Simulation summary

Crystal; Space group; Theory; Remark; Result; expt.
MnTcO4; P-1; r²SCAN+U; -; cell volume per atom 11 Å3/atom; -
V9Mn2K2O17; P21/m; r²SCAN+U; the magnetic order is undecided; net spin moment 0.2 μB/atom; -
Mn7Cu4O16; C2/m; DFT (r2SCAN); -; ΔH_f -1.6 eV per atom; -
CaCrCl4; I4/mcm; r²SCAN+rVV10; -; cell volume per atom 23 Å3/atom; -
AgErSe2; P212121; DFT (r2SCAN); 4f moments left out; net spin moment 0.0 μB/atom; -
InAg2Dy; Fm-3m; DFT (PBE); -; "modulus of rigidity 24 GPa; Young's modulus 65 GPa"; -
Fe2GeO5; I41/amd; a learned potential, which relaxed it where DFT didn't; -; "volume of the structure optimised with an ML potential alone 11.80 Å3/atom; formation energy after relaxation with a machine-learned potential only -1.770 eV per atom; energy above the convex hull after relaxation with a machine-learned potential alone 78 meV atom⁻¹"; -
NiCo7; P-3m1; DFT (r2SCAN); -; ΔH_f 0.0 eV per atom; -
Tl3BSe3; P21/m; DFT (r2SCAN); -; ΔH_f -0.4 eV per atom; -
Na2NiCo2S4; C2/m; r²SCAN+rVV10; -; cell volume per atom 19 Å3/atom; -
Mn2SrO4; I41/a; r²SCAN+U+rVV10; -; crystal density 4.99 g cm⁻³; -
Be2TiGe; I4/mmm; DFT (r2SCAN); -; bulk elastic modulus 126 GPa; -
V3NaO8; C2/c; r²SCAN+U; -; cell volume per atom 11 Å3/atom; V3NaO8 (P21/m): volume = 14.65 Å³/atom (diffraction)
MnLaGe2; Cmcm; DFT (r2SCAN); -; theoretical E_gap 0.0 eV; -
NbBO4; I41/a; DFT (r2SCAN); -; theoretical E_gap 2.9 eV; -
ZrBC; Cmcm; DFT (r2SCAN); -; cell volume per atom 11 Å3/atom; -